AgIn5La in No. 123 by DFT (r2SCAN) => resistivity at 300 K 22.5 μΩ cm
Ta8Pd in I4/mmm, at 3 GPa by TM => density of states within about 0.2 eV of the Fermi level 0.750 states/eV per atom
dicalcium cuprate (Ca2CuO3) in No. 71, [001] axis strained by +1.5%, remaining dimensions unchanged by hybrid DFT (HSE06) => calculated band gap 0.00 eV [measured: unstrained Ca2CuO3 (Immm): band gap 1.7 eV (electron spectroscopy)]
AlIn3N3Sb in No. 156 by HISS => density of states within about 0.2 eV of the Fermi level 0.120 states/eV per atom, shear modulus (Hill average) 40.78 GPa, Young's modulus (Hill average) 109.1 GPa, elastic constant C11 168.8 GPa, elastic constant C12 93.96 GPa, elastic constant C13 73.78 GPa
strontium indate (SrIn2O4) in No. 4 by hybrid DFT (HSE06) => formation energy -1.87 eV per atom
MoRuZr in No. 107 by DFT (r2SCAN) => density of states within about 0.2 eV of the Fermi level 0.855 states/eV per atom, mean Fermi velocity 3.489 10⁵ m/s, Drude plasma energy (mean over directions) 4.559 eV, Drude plasma energy (in the basal plane) 4.960 eV, Drude plasma energy (along c) 3.624 eV, resistivity times mean free path, ρλ (mean over directions) 11.89 10⁻¹⁶ Ω m²
CHfNTi in No. 25, constrained to the TiNbCN lattice by HISS => calculated band gap 0.00 eV
gallium tantalate (GaTaO4) in No. 109 by hybrid DFT (HSE06) => volume 10.9 Å³ per atom
LuN6Y5 in No. 12 by PET-MAD-S 1.6 (machine-learned potential) => shear modulus (Hill average) 124.1 GPa, Young's modulus (Hill average) 291.6 GPa, Poisson's ratio (Hill average) 0.175, longitudinal speed of sound in a polycrystal 6.851 km/s, transverse speed of sound in a polycrystal 4.301 km/s, elastic Debye temperature 578.0 K
Al4As2NP in No. 160 by DFT (PBEsol) => volume 18.9 Å³ per atom
MnBeZn2O4 in I-42m, on the lattice of MgBeZn2O4 by hybrid DFT (HSE06) => calculated band gap 2.20 eV
B19 TiPt in Pmma, -2% biaxial strain in the (001) plane by DFT (PBEsol) => density of states within about 0.2 eV of the Fermi level 0.928 states/eV per atom, mean Fermi velocity 3.624 10⁵ m/s, energy relative to the unstrained cell 16.29 meV/atom, mean in-plane stress, positive in tension -9.019 GPa
BSi2As in I-42d, -0.5% biaxial strain in the (100) plane by MACE-MPA-0 (machine-learned potential) (remark: without LO-TO splitting) => highest zone-center phonon frequency 432 cm⁻¹
Au2BaSb2 in No. 11 by TM => formation energy -0.61 eV per atom
AlAuTe4Zn2 in No. 121 by PET-OMat-S (machine-learned potential) => volume 30.2 Å³ per atom
In2Nb in No. 123 by rVV10 => formation energy 0.05 eV per atom
C2NbV in No. 141 by DFT (PBEsol) => formation energy -0.51 eV per atom
TaNbCu3Ru3 in P4mm, on the lattice of TaNbCu3Al3 by DFT (r2SCAN) => mean distance to the nearest neighbour 2.666 Å, mean distance from the Ru site to its 12 nearest neighbours 2.748 Å
Ba4O8Sr2Zr in No. 139 by DD-RSH-CAM+SOC => calculated band gap 5.50 eV
Mg2LaZnP3 in P63/mmc by r2SCAN+SOC => mean electron effective mass 0.46 electron masses
AgCu2AsTe4 in I-42m by DFT (r2SCAN) => formation energy -0.05 eV per atom
HgO6Zn5 in No. 12 by DFT (PBEsol) => volume 10.5 Å³ per atom
AlBa3FO4 in No. 140 by optB88-vdW (remark: doubtful: it includes the strain energy of another functional's geometry) => formation energy -3.36 eV per atom
Bi3Co4Mn3Ru2 in No. 44 by HSE12s (remark: doubtful) => volume 16.8 Å³ per atom